DFT results

We ran WC on KLaTi₂O₆ [No. 123] and found that its computed bandgap is 1.8 eV.

When WSSe [No. 187] is calculated with HSE06@PBE (remark: doubtful: the step to a band edge, which was taken from another method's bands, may not hold here), the computed bandgap is 1.3 eV. Experiment gives WSSe (P3m1) an optical gap of 1.9 eV (film, 1 layer, 0 K, photoluminescence).